DFT results

crystal & space group & case & expt. & theory & remark & result \\
\hline
Ni$_{2}$Cu$_{3}$Co$_{3}$ & P2/m & - & - & HSE & doubtful: it includes the strain energy of another functional's geometry & mixing energy relative to Co$_{3}$Ni$_{5}$ and Co$_{3}$Cu$_{5}$ in the P2/m structure 9.209 meV per atom \\
BaIrO$_{3}$ (barium iridate) & C2/c & Sc incorporated on the Ba sublattice (Sc$_\text{Ba}$) (10-fold site), 1-in-6 replacement & - & HSE & doubtful: the cell isn't fully relaxed & average DOS within approximately ±0.4 eV of the Fermi level 0.269 states/eV per atom \\
MgCaRb$_{2}$Sb$_{2}$ & P$\bar{4}$m2 & neutral antisite Rb on the Ca sublattice (Rb$_\text{Ca}$), supercell size: 24 atoms & - & DD-RSH-CAM & doubtful: the k-mesh, or the interpolation on it, may be too coarse & theoretical largest eigenvalue gap in the neighborhood of the Fermi level 1.115 eV \\
AgPt$_{4}$Ca & F$\bar{4}$3m & - & - & r2SCAN+SOC & doubtful & average DOS within approximately ±0.4 eV of the Fermi level 0.495 states/eV per atom \\
Pb$_{4}$MgS$_{4}$Se & C2/m & As incorporated on the Se sublattice (As$_\text{Se}$), 1-in-5 replacement & - & r²SCAN & - & a-axis length 13.81 Å; cell length b 4.124 Å; c 10.30 Å; mean distance between the dopant and its 6 nearest neighbours 2.957 Å; per-atom volume change ΔV/V$_{0}$ -0.677 % \\
Cu2ZnSnS4 & P-42m & neutral Sn vacancy, 32-atom cell & - & r²SCAN & - & average outward relaxation of the first-neighbor shell around the defect -0.072 Å; displacement d$_{max}$ of the most displaced host atom 0.131 Å \\
ordered InAs$_{0.5}$Sb$_{0.5}$ & P4/nmm & (100) slab, 8.5 Å slab & InAs0.5Sb0.5 (alloy, zinc blende, F-43m): band gap = 0.11 eV (film, 5 K, magneto-infrared transmission) & HISS & - & theoretical band gap 0.0 eV \\
Ge$_{3}$P$_{4}$ & P$\bar{4}$3m & neutral antisite Ge on the P sublattice (Ge$_\text{P}$), supercell size: 28 atoms & - & r²SCAN & - & average outward relaxation of the first-neighbor shell around the defect 0.002 Å; displacement d$_{max}$ of the most displaced host atom 0.059 Å \\
V$_{6}$GeAs & Pm$\bar{3}$ & - & - & PET-OMat-S (machine-learned potential) & - & mixing energy relative to V$_{3}$Ge and V$_{3}$As in the Pm$\bar{3}$n structure -7.076 meV per atom \\
BiMoO$_{4}$ & Pnc2 & (010) slab, 8.1 Å slab & - & optB86b-vdW & - & EA 4.4 eV \\
AgBa$_{2}$SbO$_{6}$ & I4/m & (100) slab, 11.2 Å slab & - & HSE & - & EA 5.0 eV \\
BaMgGe & P213 & - & BaMgGe (P4/nmm): volume = 28.42 Å³/atom (diffraction) & HSE & - & volume per atom 32 Å³ per atom \\
WTiN$_{2}$ & P3m1 & O incorporated on the N sublattice (O$_\text{N}$) (next to 1 Ti and 3 W), 6.25% O doping & - & GGA-PBEsol & - & average DOS within approximately ±0.4 eV of the Fermi level 0.528 states/eV per atom \\
Si$_{3}$C & P$\bar{3}$m1 & - & - & GFN1-xTB (tight binding) & - & average DOS within approximately ±0.4 eV of the Fermi level 0.185 states/eV per atom \\
orthorhombic CsO$_{4}$I & - & (001) slab, 21.6 Å slab & - & WC & - & EA 3.8 eV \\
HgPbBaO$_{2}$Br$_{2}$ & Cm & (010) slab, 10.3 Å slab & - & HSE & - & theoretical band gap 3.9 eV \\
InZnZr$_{2}$ & I4/mmm & (100) slab, 8.7 Å slab & - & HSE & - & average DOS within approximately ±0.2 eV of the Fermi level 0.731 states/eV per atom \\
Ni$_{5}$Si$_{2}$ & Cccm & neutral Ni vacancy (V$_\text{Ni}$) (12-fold site), supercell size: 28 atoms & - & LDA & - & average DOS within approximately ±0.4 eV of the Fermi level 0.568 states/eV per atom \\
Ni$_{2}$CoRu & R$\bar{3}$m & (11$\bar{2}$0) slab, 7.6 Å slab & - & GGA-PBEsol & - & work function Φ 4.6 eV \\
SnPtTe & Pca2$_{1}$ & (100) slab, 6.5 Å slab & - & optB88-vdW & doubtful: it includes the strain energy of another functional's geometry & γ$_{surf}$ 1.0 J m⁻² \\
YLiCs$_{2}$I$_{6}$ & Fm$\bar{3}$m & neutral Li vacancy (V$_\text{Li}$), supercell size: 40 atoms & - & PBE0 & doubtful & net μ$_{spin}$ per cell 1 μB \\
NbF4 & I4/mmm & sheet, 2 layers & - & LDA & - & work function Φ 5.4 eV \\
Ga3Al5N7As & Cm & neutral Li interstitial, 32-atom cell & - & GGA-PBEsol & - & average DOS within approximately ±0.4 eV of the Fermi level 0.105 states/eV per atom \\
Al$_{3}$RhMg$_{2}$ & R$\bar{3}$m & Ru incorporated on the Rh sublattice (Ru$_\text{Rh}$), 1-in-4 replacement & - & optB86b-vdW & doubtful: it includes the strain energy of another functional's geometry & substitutional energy 0.6 eV \\